TASK gives neutral antisite Sc on the Ga sublattice (site 2 of 2) in ordered Sc0.375Ga0.375Al0.25N (P-4) (simulation box of 32 atoms) a calculated largest energy gap near the Fermi level of 4.064 eV and a calculated HOMO-LUMO energy gap ΔEHL of 4.064 eV.
HISS predicts that a Ga-for-B substitution (site 2 of 2) in Al2B3N5 (Imm2) (site fraction 1/15) has a calculated largest energy gap near the Fermi level of 5.284 eV and a calculated HOMO-LUMO energy gap ΔEHL of 5.284 eV.
HSE06@PBE predicts that Zn2GeSi2O8 (P-1) has a calculated largest energy gap near the Fermi level of 4.224 eV and a calculated HOMO-LUMO energy gap ΔEHL of 4.224 eV.
HISS predicts that Cl substituting for Br in a sheet of Cu2MoBr6 (1 in 24) (remark: doubtful) has a calculated largest energy gap near the Fermi level of 1.273 eV.
DFT-HSE06 predicts that ScCr2AlO6 (R3) has a calculated largest energy gap near the Fermi level of 4.403 eV, a calculated HOMO-LUMO energy gap ΔEHL of 4.403 eV and a highest spin moment of any atom of 2.887 μ_B.
mBEEF predicts that FeSi-type ruthenium monosilicide (P2_13) has a calculated largest energy gap near the Fermi level of 0.340 eV and a calculated HOMO-LUMO energy gap ΔEHL of 0.340 eV. In the lab, it shows a band gap of 0.31 eV (activated resistivity).
PBE0 predicts that a neutral Cu-on-Ag antisite in Ag3CuF8 (R-3m) (24-atom cell) (remark: doubtful: the result may have an error that comes from the set-up or the analysis) has a calculated largest energy gap near the Fermi level of 2.180 eV.
MS-PBEl gives a Re-for-Sr substitution (6-fold site) in tristrontium silicate (Sr3SiO5) (P4/ncc) (site fraction 1/12) a calculated largest energy gap near the Fermi level of 1.284 eV and a calculated HOMO-LUMO energy gap ΔEHL of 1.284 eV.
DFT-HSE06 gives an As-for-Se substitution in ordered ZnS0.75Se0.25 (P6_3mc) (site fraction 1/6) a calculated largest energy gap near the Fermi level of 2.032 eV and a calculated HOMO-LUMO energy gap ΔEHL of 0.000 eV.
DD-r2SCANH predicts that RbNaCuP (P21/m) has a calculated largest energy gap near the Fermi level of 1.867 eV and a calculated HOMO-LUMO energy gap ΔEHL of 1.867 eV.
DFT-HSE06 gives a neutral P vacancy (next to 2 Os and 2 P) in α-OsP4 (P21/c) (30-atom cell) a calculated largest energy gap near the Fermi level of 0.397 eV, a calculated HOMO-LUMO energy gap ΔEHL of 0.397 eV, a M_tot per cell of 1 μ_B and a highest spin moment of any atom of 0.214 μ_B. In experiments on undoped OsP4 (r, CdP4 type, P21/c), the band gap is 0.4 eV (powder, 300 to 500 K, thermal gap, twice the resistivity activation energy, resistivity vs temperature).
optB88-vdW gives a Pt-for-Cd substitution in cadmium silicon phosphide chalcopyrite (site fraction 1/10) a calculated largest energy gap near the Fermi level of 0.572 eV and a calculated HOMO-LUMO energy gap ΔEHL of 0.572 eV. Experimentally, undoped CdSiP2 (I-42d) has a band gap of 2.1 eV (single crystal).
DFT (LDA) gives Cl substituting for Se (site 5 of 6) in Ga7AlTe2Se6 (P3m1) (1 in 18) a calculated largest energy gap near the Fermi level of 0.459 eV and a calculated HOMO-LUMO energy gap ΔEHL of 0.000 eV.
HSE06+D3(BJ) gives TiBr2I (Amm2) a calculated largest energy gap near the Fermi level of 1.496 eV and a calculated HOMO-LUMO energy gap ΔEHL of 1.496 eV.
GW (G0W0@r2SCAN) gives BaNi2As2O8 (R-3) a calculated largest energy gap near the Fermi level of 4.559 eV and a calculated HOMO-LUMO energy gap ΔEHL of 4.559 eV.
DFT-HSE06 predicts that ordered Rb0.5K0.5CdAs (P-3m1) has a calculated largest energy gap near the Fermi level of 0.477 eV and a calculated HOMO-LUMO energy gap ΔEHL of 0.477 eV.